compound	case	theory	V/N [Å³/atom]	experiment
4H-SZn	(10-10) biaxial strain, ε = +1.6%	LDA	19.3	unstrained SZn (4-layer polytype, P63mc): volume 19.81 Å³/atom (diffraction)